First-principles data

Formula & Symmetry & Case & Functional & Result & experiment \\
\hline
Hg₂SSe & P3m1 & - & Stillinger-Weber (force field) & G_VRH 21.30 GPa; isotropic Young's modulus in the Voigt–Reuss–Hill (VRH) scheme 57.09 GPa; C11 89.76 GPa; C12 46.86 GPa; C13 42.13 GPa; C33 93.57 GPa & - \\
zinc-blende BP & F-43m & +1% uniaxial strain along [111] & GGA-PBEsol & G_VRH 161.4 GPa; isotropic Young's modulus in the Voigt–Reuss–Hill (VRH) scheme 364.8 GPa; energy relative to the unstrained structure 1.436 meV per atom; uniaxial stress (tension positive) 4.022 GPa; Poisson's ratio (Voigt–Reuss–Hill average) 0.130 & unstrained BP (F-43m): shear modulus = 136 GPa, Young's modulus = 324 GPa, Poisson's ratio = 0.19 \\
Ga₂AlAs₂Sb & I4̄m2 & - & GGA-PBEsol & G_VRH 36.81 GPa; isotropic Young's modulus in the Voigt–Reuss–Hill (VRH) scheme 92.47 GPa; C11 120.4 GPa; C12 24.37 GPa; C13 46.05 GPa & - \\
WV₂Ru & Fm3̄m & - & PET-OMAD-S (machine-learned potential) & G_VRH 118.5 GPa; isotropic Young's modulus in the Voigt–Reuss–Hill (VRH) scheme 306.7 GPa; C11 427.5 GPa; C12 157.8 GPa; C44 108.8 GPa; Poisson's ratio (Voigt–Reuss–Hill average) 0.294 & - \\
Mg₂Si & Fm3̄m & - & PET-OMAD-S (machine-learned potential) & G_VRH 40.95 GPa; isotropic Young's modulus in the Voigt–Reuss–Hill (VRH) scheme 97.18 GPa; C11 107.3 GPa; C12 23.81 GPa; C44 40.43 GPa; Poisson's ratio (Voigt–Reuss–Hill average) 0.186 & shear modulus = 47.6 GPa (Voigt average from measured stiffnesses), Young's modulus = 120 GPa (antifluorite), C11 = 121 GPa (single crystal, 298 K, adiabatic), C12 = 22 GPa (single crystal, 298 K, adiabatic), C44 = 46.4 GPa (300 K), Poisson's ratio = 0.18 \\
NbAs & I41md & at 10 GPa & GGA-PBEsol & G_VRH 105.5 GPa; isotropic Young's modulus in the Voigt–Reuss–Hill (VRH) scheme 272.9 GPa; C11 346.2 GPa; C12 198.7 GPa; C13 159.4 GPa; C33 277.6 GPa & - \\
B₃N₂As & I4̄m2 & -1.6% biaxial strain in the (001) plane & GGA-PBEsol & G_VRH 232.8 GPa; isotropic Young's modulus in the Voigt–Reuss–Hill (VRH) scheme 546.7 GPa; C11 625.3 GPa; C12 64.31 GPa; C13 143.9 GPa & - \\
TlCl & Fm3̄m & on the lattice of CsCl & r²SCAN & G_VRH 2.76 GPa; isotropic Young's modulus in the Voigt–Reuss–Hill (VRH) scheme 6.80 GPa; C11 5.53 GPa; C12 3.58 GPa; C44 5.36 GPa & unstrained TlCl (Pm-3m): shear modulus = 9 GPa, Young's modulus = 24 GPa \\
Cd₂SeTe & P4̄m2 & - & PET-OMAD-S (machine-learned potential) & G_VRH 13.63 GPa; isotropic Young's modulus in the Voigt–Reuss–Hill (VRH) scheme 37.14 GPa; C11 69.22 GPa; C12 27.18 GPa; C13 39.08 GPa; C33 55.86 GPa & - \\
dolomite (CaMgC₂O₆) & - & at 12 GPa & GGA-PBEsol & G_VRH 54.21 GPa; isotropic Young's modulus in the Voigt–Reuss–Hill (VRH) scheme 145.2 GPa; C11 288.7 GPa; C12 123.3 GPa; C13 112.7 GPa & CaMgC2O6 (R-3) at ambient pressure: C11 = 204.1 GPa (Brillouin scattering), C12 = 69 GPa (Brillouin scattering); CaMgC2O6 (dolomite, R-3) at ambient pressure: shear modulus = 45 GPa (isotropic polycrystal average), Young's modulus = 116.6 GPa, C13 = 57.4 GPa (298 K) \\
Ti₃Mo₃Al₂ & R32 & - & PET-OMat-S (machine-learned potential) & G_VRH 61.74 GPa; isotropic Young's modulus in the Voigt–Reuss–Hill (VRH) scheme 162.8 GPa; C11 229.4 GPa; C12 106.3 GPa; C13 113.6 GPa; C33 217.9 GPa & - \\
ScCuS2 & P3m1 & - & PET-OMAD-S (machine-learned potential) & G_VRH 39.99 GPa; isotropic Young's modulus in the Voigt–Reuss–Hill (VRH) scheme 104.8 GPa; C11 155.8 GPa; C12 60.37 GPa; C13 60.10 GPa; C33 155.1 GPa & - \\
w-BN & P6₃mc & - & rev-vdW-DF2 & G_VRH 384.2 GPa; isotropic Young's modulus in the Voigt–Reuss–Hill (VRH) scheme 859.3 GPa; energy relative to zinc blende 19.01 meV per atom; Poisson's ratio (Voigt–Reuss–Hill average) 0.118; HV (empirical estimate) 58.02 GPa & Knoop hardness = 3400 kgf/mm² (wurtzite); BN (cubic, F-43m): shear modulus = 409 GPa, Poisson's ratio = 0.121 (298 K, isotropic aggregate average from single-crystal elastic constants); BN (α, P63/mmc): Young's modulus = 84.83 GPa (ceramic, 298 K, hot-pressed, parallel to pressing direction) \\
NbVN₂ & P6̄m2 & - & PET-OMAD-S (machine-learned potential) & G_VRH 210.2 GPa; isotropic Young's modulus in the Voigt–Reuss–Hill (VRH) scheme 512.7 GPa; C11 554.0 GPa; C12 158.7 GPa; C13 150.3 GPa; C33 734.9 GPa & - \\
PtCuAl₂ & P2/m & - & PET-OMAD-S (machine-learned potential) & G_VRH 58.54 GPa; isotropic Young's modulus in the Voigt–Reuss–Hill (VRH) scheme 154.1 GPa; Poisson's ratio (Voigt–Reuss–Hill average) 0.316; speed of sound (longitudinal, polycrystalline) 4.843 km s⁻¹; aggregate shear-wave velocity VS 2.510 km s⁻¹; Debye temperature derived from elastic moduli 347.3 K & - \\
TlBiSe₂ & C2/m & - & GGA-PBEsol & G_VRH 22.83 GPa; isotropic Young's modulus in the Voigt–Reuss–Hill (VRH) scheme 58.09 GPa; Poisson's ratio (Voigt–Reuss–Hill average) 0.272; speed of sound (longitudinal, polycrystalline) 2.975 km s⁻¹; aggregate shear-wave velocity VS 1.664 km s⁻¹; Debye temperature derived from elastic moduli 180.0 K & - \\
tetragonal SiS₂ & I4̄2d & -1.5% biaxial strain in the (001) plane & GGA-PBEsol & G_VRH 19.72 GPa; isotropic Young's modulus in the Voigt–Reuss–Hill (VRH) scheme 47.98 GPa; C11 55.26 GPa; C12 -2.41 GPa; C13 28.93 GPa & - \\
CuAlSe2 & R-3m & - & GGA-PBEsol & G_VRH 17.22 GPa; isotropic Young's modulus in the Voigt–Reuss–Hill (VRH) scheme 47.49 GPa; C11 91.68 GPa; C12 29.32 GPa; C13 39.32 GPa & - \\
ZnSe & - & +2% biaxial strain in the (110) plane & GGA-PBEsol & G_VRH 28.53 GPa; isotropic Young's modulus in the Voigt–Reuss–Hill (VRH) scheme 73.65 GPa; energy relative to the unstrained structure 5.771 meV per atom; mean in-plane normal stress in the tension-positive convention 2.313 GPa; Poisson's ratio (Voigt–Reuss–Hill average) 0.291 & unstrained ZnSe (F-43m): shear modulus = 29.1 GPa, Young's modulus = 70.3 GPa (polycrystal, CVD), Poisson's ratio = 0.28 (polycrystal, CVD) \\
AlB2-type LuB2 & P6/mmm & - & PET-OMAD-S (machine-learned potential) & G_VRH 135.2 GPa; isotropic Young's modulus in the Voigt–Reuss–Hill (VRH) scheme 323.6 GPa; C11 406.8 GPa; C12 51.58 GPa; C13 122.9 GPa; C33 224.4 GPa & - \\
Zn₄Se₃S & P4̄3m & - & GGA-PBEsol & G_VRH 29.62 GPa; isotropic Young's modulus in the Voigt–Reuss–Hill (VRH) scheme 77.61 GPa; frequency of the highest optical mode at Γ in the computed cell 286.8 1/cm; mixing energy relative to ZnSe and ZnS in the F4̄3m structure 7.297 meV per atom; Poisson's ratio (Voigt–Reuss–Hill average) 0.310; speed of sound (longitudinal, polycrystalline) 4.593 km s⁻¹ & - \\
CuMgPdSn & F4̄3m & - & PET-OMAD-S (machine-learned potential) & G_VRH 27.04 GPa; isotropic Young's modulus in the Voigt–Reuss–Hill (VRH) scheme 74.72 GPa; C11 114.6 GPa; C12 100.6 GPa; C44 60.75 GPa; Poisson's ratio (Voigt–Reuss–Hill average) 0.382 & - \\
MgZn₃F₈ & Immm & - & GGA-PBEsol & G_VRH 38.74 GPa; isotropic Young's modulus in the Voigt–Reuss–Hill (VRH) scheme 104.0 GPa; frequency of the highest optical mode at Γ in the computed cell 509.5 1/cm; mixing energy relative to MgF₂ and ZnF₂ in the P42/mnm structure 1.444 meV per atom; Poisson's ratio (Voigt–Reuss–Hill average) 0.342; speed of sound (longitudinal, polycrystalline) 5.986 km s⁻¹ & - \\
TiWMoAl5 & P4/mmm & - & PET-OMat-S (machine-learned potential) & G_VRH 49.56 GPa; isotropic Young's modulus in the Voigt–Reuss–Hill (VRH) scheme 132.5 GPa; C11 176.2 GPa; C12 158.6 GPa; C13 84.63 GPa; C33 213.9 GPa & - \\